First-principles data

According to DFT (PBEsol), layered perovskite KLaO₄Ti (+1.6% (001) biaxial strain, out-of-plane dimension fixed) (remark: doubtful) has a harmonic average of the effective mass of holes over crystal directions of 5.600 m_0.

According to DFT (PBEsol), cubic platinum disulfide [Pa3̄] has a V/N of 16.4 Å^3/atom. Experiment gives PtS2 (P-3m1) a volume of 18.26 Å³/atom (diffraction).

At the LDA (VWN) level, monoclinic NiSbTe₄ [P2/m] (-1.6% isotropic strain within the (010) plane) shows a DOS within ~0.2 eV of EF of 0.596 states/eV per atom.

At the DFT (PBEsol) level, Cu3Ti-type Cu₃Sn shows a V/N of 13.8 Å^3/atom. Experimentally, Cu3Sn (Pmmn) has a volume of 14.05 Å³/atom (diffraction).

According to GFN1-xTB (tight binding), a 2D form of MoSSe (in-plane εxx = εyy = +1%) has a total energy per atom referenced to zero strain of 1.904 meV per atom and a mean in-plane 2D stress (positive = tensile) of 0.954 N/m.

According to GFN1-xTB (tight binding), trigonal B₃N₂P [P3m1] has a V/N of 7.8 Å^3/atom.

At the DFT (PBE) level, orthorhombic Co₂NiSi₆ [Immm] shows a DOS within ~0.2 eV of EF of 0.244 states/eV per atom.

According to DFT (LDA), HgMgSeTe [P4/mmm] (remark: doubtful) has a lowest optical-branch frequency at the BZ center (negative for an imaginary mode) of 45.08 1/cm.

According to MACE-MPA-0 (machine-learned potential), NbRu3O8 [R-3] (-1.2% uniaxial strain along [1-100]) has a total energy per atom referenced to zero strain of 0.915 meV per atom and an axial stress under uniaxial loading (tensile positive) of -2.380 GPa.

According to DFT (PBE), SrFeSO2 [P4/mmm] has a DOS within ~0.2 eV of EF of 0.313 states/eV per atom, a degree of spin polarisation around EF of -37.74 % and a largest on-site spin moment of 2.668 μ_B.

According to MACE-MPA-0 (machine-learned potential), trigonal GaLaO₆Y₂ [P3m1] has an enthalpy of formation of -3.03 eV per atom.

According to DFT (r2SCAN), WMo3N4 [P-6m2] (+3% biaxial strain in the (0001) plane) has a calculated band gap of 0.00 eV.